First-principles data

Within MACE-MPA-0 (machine-learned potential), SnMgSe2 in No. 123 is found to have an enthalpy of formation of -0.76 eV atom⁻¹. Within rigid-ion Morse (force field), GeSiO4 in P3 (P3 order with 50% unlike pairs) is found to have an atomic volume of 18.6 Å³ per atom. Within GGA-PBE, a freestanding sheet of HfSTe (ε_biax = +0.5% in plane) (remark: doubtful) is found to have an electron affinity χ of 4.62 eV. Within HSE06@PBE, NbTaNa2O6 in No. 123 (strained +2.25% in shear between [001] and [100]) is found to have a theoretical electronic band gap of 3.57 eV. Within GGA-PBE, GaNi4V4Si3 in No. 215 (remark: doubtful) is found to have an electronic density of states near the Fermi level (within about 0.4 eV) of 0.906 states/eV per atom and a spin polarization around the Fermi energy of 62.64 %. Within PET-OMAD-S (machine-learned potential), CuAu-ordered Al0.5In0.5As (-0.8% strain applied along the [110] axis) is found to have an atomic volume of 25.4 Å³ per atom. Ba3Mg2Bi3 in P-4m2 was studied in GGA-PBE, where its cell length a equals 4.961 Å, its c-axis length equals 13.04 Å, its calculated density equals 5.627 g/cm^3, its average nearest-neighbor distance equals 3.487 Å, its distance from barium to the closest atom in its first coordination shell equals 3.340 Å and its maximum first-shell bond length around barium equals 3.798 Å. Ru4GePb in P-6 was studied in PET-OMat-S (machine-learned potential), where its enthalpy of formation equals 0.46 eV atom⁻¹. Within vdW-DF, FeLi2O3 in No. 12 (+2% biaxial (001) strain at constant perpendicular cell length) is found to have a theoretical electronic band gap of 0.00 eV. Within GGA-PBEsol, SnAuAg2 in No. 156 ((0001)-plane biaxial strain: +1%) (remark: doubtful) is found to have an electronic density of states near the Fermi level (within about 0.2 eV) of 0.316 states/eV per atom. Within GGA-PBEsol, Zn3CdS2Se2 in No. 160 ((11-20)-plane biaxial strain: +2.4%) (remark: without LO-TO splitting) is found to have a highest Γ-point phonon frequency of 315 cm⁻¹. 4H-SiC ((0001)-plane biaxial strain: +2.4%) was studied in Tersoff (force field), where its elastic strain energy equals 20.94 meV/atom and its average in-plane stress (tensile positive) equals 13.22 GPa. ordered Hf0.75Zr0.25O2 in No. 115 ((001)-plane biaxial strain: -2%) was studied in GGA-PBE, where its strain component in the direction normal to (001) equals 0.972 %. CdAs2O6 in No. 162 was studied in MACE-MPA-0 (machine-learned potential), where its bulk modulus equals 132 GPa. Within LDA+SOC, ReZrS4 in No. 187 ((0001)-plane biaxial strain: -1%) is found to have a theoretical electronic band gap of 0.00 eV. Within HSE06@PBE, zinc-blende AlAs in No. 216 (+1.5% [111] uniaxial strain, lateral dimensions fixed) is found to have a theoretical Eg^dir of 2.590 eV. In experiments on unstrained AlAs (zincblende, F-43m), the smallest direct gap is 3.14 eV (300 K, transmission). InN in No. 194 was studied in GGA-PBEsol, where its bulk modulus equals 166 GPa. Experimentally, InN (P63mc) has a bulk modulus of 125.5 GPa (powder, x-ray diffraction in a diamond-anvil cell). FeNa2O2F in No. 164 was studied in r²SCAN, where its largest atomic spin magnetic moment equals 4.100 Bohr magnetons. delta-V2O5 in No. 15 was studied in PBEsol+U, where its atomic volume equals 10.1 Å³ per atom. In experiments on V2O5 (Pmmn), the volume is 12.80 Å³/atom (292 K, diffraction). Nb5S4 in No. 87 was studied in vdW-DF (remark: doubtful: it includes the strain energy of another functional's geometry), where its enthalpy of formation equals -0.98 eV atom⁻¹. Within r²SCAN, a freestanding sheet of AlI3 is found to have an E_vac − E_VBM of 6.47 eV. Within GGA-PBEsol, AlPbS2F in No. 123 (strained +4.5% in shear between [001] and [100]) is found to have a theoretical electronic band gap of 0.20 eV. Cu10HfSr in No. 191 ((10-10)-plane biaxial strain: +1.5%) was studied in GGA-PBEsol, where its elastic strain energy equals 3.008 meV/atom. Within GGA-PBE, wurtzite SiGe in P63mc is found to have a cell length a of 3.944 Å, a c-axis length of 6.509 Å, a calculated density of 3.815 g/cm^3, an average nearest-neighbor distance of 2.419 Å, a distance from silicon to the closest atom in its first coordination shell of 2.419 Å and a maximum first-shell bond length around silicon of 2.436 Å.